Calculated properties

According to GGA-PBE, Ni in Fm-3m has a DOS near EF (about ±0.2 eV) of 1.696 states/eV per atom, a Fermi velocity averaged over the Fermi surface of 2.758 10⁵ m/s, a spin polarization P close to the Fermi level of -79.48 %, a modulus of rigidity (Hill average) of 93.12 GPa, a Young's modulus E in the Hill approximation of 241.3 GPa and an elastic stiffness constant C11 of 273.7 GPa. In experiments on Ni (Fm-3m), the shear modulus is 76 GPa (fcc), the Young's modulus is 200 GPa (fcc, 298 K) and the C11 is 254 GPa (single crystal, mean of published measurements). According to PET-OMAD-S+D3(BJ) (machine-learned potential), tetragonal MgCd2ZnTe4 in I-4, no. 82 has a bulk modulus B of 45 GPa. According to DFT-LDA, trigonal ZrWS3Te in P3m1, no. 156 (remark: doubtful: it includes the strain energy of another functional's geometry) has a formation enthalpy of -0.98 eV atom⁻¹. At the PBE+D3(BJ) level, trigonal ordered Ta0.25Nb0.75Te2 in P3m1, no. 156 shows a V/N of 24.9 A^3/atom. According to GGA-PBEsol, orthorhombic Pt4Ni2Ge3 in Amm2, no. 38 (-0.5% uniaxial deformation along [001]) has a maximum first-shell bond length around germanium of 2.704 Å and a mean strain normal to the load axis of 0.271 %. According to DFT-LDA, hexagonal YGe2 in P6/mmm, no. 191 has a theoretical density of 6.363 g/cm³, a nearest-neighbor distance averaged over all atoms of 2.700 Å, a cell parameter a of 4.305 Å, a unit-cell edge length c of 3.808 Å and a ⟨d⟩ from the Y site to its 12 NNs of 3.131 Å. As measured, it has a = 3.935, c = 4.139 Å (AlB2 type). According to GGA-PBEsol, cubic Sc2MgTl in Fm-3m, no. 225 (in the Li2MgTl lattice) has a DOS near EF (about ±0.2 eV) of 0.947 states/eV per atom and a Fermi velocity averaged over the Fermi surface of 1.705 10⁵ m/s. According to GGA-PBEsol, trigonal LaYO3 in P3m1, no. 156 has a calculated energy gap of 3.94 eV. According to GGA-PBE, ZB GaAs has a theoretical density of 5.066 g/cm³, a nearest-neighbor distance averaged over all atoms of 2.488 Å, a cell parameter a of 5.745 Å and a minimum distance from Ga to any other atom of 2.488 Å. In the lab, it shows a density of 5.317 g/cm³ (zincblende) and a = 5.65 Å (unstrained). According to HSE, Pb2GaSbO6 in P4/mmm has a calculated energy gap of 1.74 eV. At the GGA-PBEsol level, tetragonal ordered Hg0.5Mg0.5S in P4/mmm, no. 123 shows a V/N of 19.2 A^3/atom. At the GGA-PBE level, LaPdNiGe2 in P4/nmm shows a V/N of 18.7 A^3/atom. According to LDA+U, tetragonal CuCsClI in P4/mmm, no. 123 has a V/N of 36.4 A^3/atom. At the HSE level, rhombohedral CaBi2SnO6 in R-3, no. 148 shows a calculated minimum direct energy gap of 3.982 eV. At the PET-OMat-S (machine-learned potential) level, B1 ScAs (remark: without LO-TO splitting) shows a highest optical phonon frequency at Γ of 218 cm^-1. At the GGA-PBEsol level, trigonal WRu2Co3 in P3m1, no. 156 shows a total magnetic moment per atom of 0.51 Bohr magnetons per atom.